First-principles data

r2SCAN meta-GGA predicts that trigonal Ge4PbC3 (P3m1, no. 156) (using the Ge4SnC3 cell parameters) has a lowest optical-branch frequency at the BZ center (negative for an imaginary mode) of 54.14 cm^-1.
MACE-MPA-0 (machine-learned potential) gives monoclinic Mg3HfZrTiN6 (C2, no. 5) a volume of 11 Å^3/atom.
DFT (PBEsol) gives monoclinic FeAsS (P21/c, no. 14) a volume of 14 Å^3/atom. As measured, it has a volume of 14.62 Å³/atom (diffraction).
r2SCAN meta-GGA gives rhombohedral MgHfO3 (R32, no. 155) a heat of formation of -3.4 eV per atom.
RPA@PBEsol gives cubic FeGaGe (F-43m, no. 216) (remark: doubtful: it includes the strain energy of another functional's geometry) a heat of formation of 0.1 eV per atom.
DFT (PBEsol) gives hexagonal VS (P-6m2, no. 187) an average DOS within approximately ±0.4 eV of the Fermi level of 0.684 states/eV per atom, a shear modulus (VRH average) of 132.6 GPa, a Young's modulus E in the Hill approximation of 321.8 GPa, a c11 of 323.3 GPa, a c12 of 96.43 GPa and a c13 of 104.7 GPa.
r2SCAN meta-GGA predicts that cristobalite-type PNO (I212121, no. 24) has a lowest optical-branch frequency at the BZ center (negative for an imaginary mode) of 230.6 cm^-1.
PET-OMAD-S (machine-learned potential) predicts that orthorhombic Mg2SnTe3 (Immm, no. 71) has a volume of 27 Å^3/atom.
DFT (PBEsol) gives Ba6S5Te (C2/m) a calculated electronic band gap of 1.8 eV.
HISS gives monoclinic CrAu4 (C2/m, no. 12) ((001)-plane biaxial strain: +3%) a volume of 18 Å^3/atom.
MACE-MPA-0 (machine-learned potential) gives 15R-ZnS (R3m, no. 160) (+2.4% strain applied along the [11-20] axis) a volume of 20 Å^3/atom. When unstrained ZnS (15-layer polytype, R3m) is measured, the volume is 19.85 Å³/atom (diffraction).
DFT-LDA predicts that tetragonal ordered Ta0.5Nb0.5W0.5Mo0.5 (I4/mmm, no. 139) ((001)-plane biaxial strain: -1.5%) has a volume of 16 Å^3/atom.
PET-MAD-S 1.6 (machine-learned potential) predicts that orthorhombic LaYRhGe (Amm2, no. 38) (remark: without LO-TO splitting) has an ω_max(Γ) of 199 cm^-1.
revM11 predicts that orthorhombic ordered BaSe0.25Te0.75 (Cmmm, no. 65) ((001)-plane biaxial strain: +1.6%) has a calculated electronic band gap of 6.8 eV.
DFT (PBEsol) gives cubic WMoCoAl (F-43m, no. 216) a calculated electronic band gap of 0.0 eV.
mBEEF predicts that orthorhombic Sr2Ag2AsPO8 (Amm2, no. 38) has a volume of 15 Å^3/atom.
r2SCAN meta-GGA predicts that alpha-GeTe ([0001], [1-100] shear strain component = +2.25%) has a calculated E_g (direct) of 0.853 eV.
r2SCAN meta-GGA predicts that Sr2ZrTiO6 (C2/m) (-0.8% biaxial strain in the (001) plane) has a longest Sr–neighbour distance in the first coordination sphere of 2.636 angstrom and an out-of-plane strain ε_⊥ for the (001) orientation of 0.594 %.
DFT-LDA gives tetragonal MnNiAl (P4/nmm, no. 129) a heat of formation of -0.4 eV per atom.
DFT-LDA gives rhombohedral ScAsO3 (R3m, no. 160) (using the YAsO3 cell parameters) a calculated electronic band gap of 3.7 eV.
DFT (PBEsol) predicts that RbN3 (P4/mmm) (on the lattice of KN3) (remark: without LO-TO splitting) has an ω_max(Γ) of 2194 cm^-1. In the lab, unstrained RbN3 (I4/mcm) shows a highest zone-centre phonon of 2008 cm⁻¹ (infrared).
OFR2 predicts that Cu3Au-type NbIr3 (uniaxial [111] strain of +3%, laterally clamped) has an average DOS within approximately ±0.2 eV of the Fermi level of 0.402 states/eV per atom, a mean Fermi velocity ⟨v_F⟩ of 5.998 10⁵ m/s, a strain energy E_s of 25.88 meV atom⁻¹ and a uniaxial stress (+ tensile, − compressive) of 18.41 GPa.
SevenNet-0 (machine-learned potential) predicts that Heusler MnRh2Sn (Fm-3m) has a volume of 16 Å^3/atom. As measured, it has a volume of 15.20 Å³/atom (diffraction).
TPSS gives hcp Ag (P63/mmc, no. 194) ((11-20)-plane biaxial strain: -2%) a calculated electronic band gap of 0.0 eV. In the lab, unstrained Ag (Fm-3m) shows a band gap of 0 eV (a metal, no gap).
rigid-ion Morse (force field) predicts that tetragonal TiGeO4 (I-4m2, no. 119) ((110)-plane biaxial strain: -3.6%) has a lowest optical-branch frequency at the BZ center (negative for an imaginary mode) of 242.2 cm^-1.
r2SCAN meta-GGA gives tetragonal Ca8Pd3Au (P422, no. 89) a volume of 28 Å^3/atom.
r2SCAN+D3(BJ) gives trigonal ordered Mg0.125Cd0.5Hg0.375Te (P3m1, no. 156) a calculated E_g (direct) of 0.447 eV.
r2SCAN meta-GGA gives orthorhombic ordered CaAuAs0.25P0.75 (Imm2, no. 44) an a-axis lattice constant of 4.299 angstrom, a unit-cell parameter b of 15.88 angstrom, a unit cell dimension c of 7.451 angstrom, a density of 7.286 g/cm^3 and an avg. NN distance r_NN of 2.689 angstrom.
r2SCAN meta-GGA gives La2TeS (P63/mmc) a density of 6.087 g/cm^3, an avg. NN distance r_NN of 3.022 angstrom, an a-axis lattice constant of 4.303 angstrom, a unit cell dimension c of 14.88 angstrom and a mean distance between the lanthanum site and the 3 closest atoms of 2.931 angstrom.
MS-B86bl predicts that hexagonal NbS (P-6m2, no. 187) has an average DOS within approximately ±0.2 eV of the Fermi level of 0.614 states/eV per atom and a mean Fermi velocity ⟨v_F⟩ of 5.837 10⁵ m/s.
WC gives CaPbO3 (C2/m) a calculated electronic band gap of 0.9 eV.
HSE06 hybrid DFT predicts that orthorhombic Cs2SiP2 (Ibam, no. 72) has a calculated electronic band gap of 2.0 eV.